Computed values

cubic bismuth antimonide [Fm$\bar{3}$m, No. 225] by RPBE → average Fermi velocity 7.296 10⁵ m/s
MgZn4O5 [I-4m2] by rigid-ion Morse (force field) → arithmetic mean of the Voigt and Reuss shear moduli 36.24 GPa, VRH Young's modulus 100.4 GPa, stiffness matrix element C11 216.3 GPa, stiffness matrix element C12 83.16 GPa, stiffness matrix element C13 135.4 GPa, stiffness matrix element C33 163.8 GPa
AgBiV4O12 [P-1], -1.5% uniaxial strain along [010] by DFT (PBE) → E$_{strained}$ − E$_{unstrained}$ 1.224 meV per atom, axial stress under uniaxial loading (tensile positive) -1.527 GPa
NaLi2H3 [P-3m1], +2% uniaxial strain along [11-20] by GLLB-SC → calculated minimum vertical band gap 7.533 eV
orthorhombic arsenic [Cmce, No. 64] by optB86b-vdW → density of states within about 0.2 eV of the Fermi energy 0.057 states/eV per atom
tetragonal RuAl$_2$ [I4/mmm, No. 139] by r2SCAN+rVV10 → stiffness matrix element C44 186.2 GPa, Voigt-Reuss-Hill Poisson ratio ν$_{VRH}$ 0.202, speed of sound (longitudinal, polycrystalline) 7.710 km/s, shear sound speed (polycrystalline) 4.712 km/s, θ$_D$^el 648.0 K; vs lab value: RuAl2 (orthorhombic TiSi2 type, Fddd): Debye temperature 520 K (ceramic, from elastic constants, ultrasonic pulse echo)
monoclinic aluminum orthotantalate [C2/m, No. 12], (001) plane strained biaxially by -3.6% by DFT (PBE) → effective mass of electrons 1.12 m_0
zinc-blende SnC [F-43m] by DFT-LDA → calculated VBM–CBM gap 0.85 eV
cubic titanium monoantimonide [Fm$\bar{3}$m, No. 225] by r2SCAN meta-GGA → D$_{calc}$ 6.452 g/cm3, average nearest-neighbor distance 2.795 angstrom, unit-cell parameter a 5.589 angstrom, closest interatomic contact involving titanium 2.795 angstrom
WVSeTe3 [P3m1] by rev-vdW-DF2 → D$_{calc}$ 8.026 g/cm3, average nearest-neighbor distance 2.652 angstrom, unit-cell parameter a 3.496 angstrom, unit-cell parameter c 13.62 angstrom, mean distance d$_{avg}$ of the 6 nearest atoms from the V site 2.611 angstrom
orthorhombic SnGe$_2$SiO$_8$ [Immm, No. 71] by PBE+D3 → calculated VBM–CBM gap 1.76 eV
orthorhombic Cs$_2$Ag$_2$Br$_5$I [Fmm2, No. 42] by PET-OMat-S (machine-learned potential) → lowest zone-centre optic mode frequency (negative when imaginary) 10.89 cm⁻¹
MnBiInTe4, sheet by rSCAN (remark: doubtful) → vacuum work function 5.27 eV
FePdNi2 [R3m] by WC → density of states within about 0.2 eV of the Fermi energy 1.194 states/eV per atom, average Fermi velocity 2.680 10⁵ m/s, electron spin polarization in an energy window around E$_F$ -66.88 %, largest local spin magnetic moment μ$_{spin}$ 2.715 μB
orthorhombic disilicon dinitride oxide [Cmc2$_1$, No. 36], uniaxially strained by +2% along [001] by r2SCAN meta-GGA → cell volume per atom 12.1 Å3/atom; vs lab value: unstrained Si2N2O (Cmc21): volume 11.81 Å³/atom (diffraction)
rhombohedral LaNi$_3$ [R$\bar{3}$m, No. 166], uniaxially strained by -1% along [1$\bar{1}$00] by DFT (PBEsol) → E$_{strained}$ − E$_{unstrained}$ 0.508 meV per atom, axial stress under uniaxial loading (tensile positive) -1.200 GPa
LuCo2GeSi [I4mm] by MACE-MPA-0 (machine-learned potential) → stiffness matrix element C44 79.79 GPa
rhombohedral In$_3$Ga$_2$P$_5$ [R3m, No. 160], uniaxial strain ∥ [11$\bar{2}$0]: +1.5%, transverse dimensions constant by DFT (PBEsol) → E$_{strained}$ − E$_{unstrained}$ 1.930 meV per atom, axial stress under uniaxial loading (tensile positive) 1.840 GPa
trigonal Sc$_2$Ge$_2$Se$_5$ [P$\bar{3}$m1, No. 164] by DFT-LDA → lowest zone-centre optic mode frequency (negative when imaginary) 43.29 cm⁻¹
trigonal In$_2$GaAl$_5$N$_8$ [P3m1, No. 156], (0001) plane strained biaxially by +0.8% by HSE06@PBE → calculated VBM–CBM gap 2.05 eV
orthorhombic MnCuP [Pnma, No. 62], in the MnNiP lattice by DFT-LDA → magnetization M 0.33 μB/atom
trigonal InGaPSb [P3m1, No. 156], in the InGaAsSb lattice by MS2 → density of states within about 0.2 eV of the Fermi energy 0.125 states/eV per atom
hexagonal La2O3 [P-3m1], at 3 GPa by DFT (PBE) → calculated VBM–CBM gap 3.85 eV; vs lab value: La2O3 (P-3m1) at ambient pressure: band gap 6.0 eV (approximate)
HfTaO4 [P-4m2] by SevenNet-0 (machine-learned potential) → bulk modulus K 177 GPa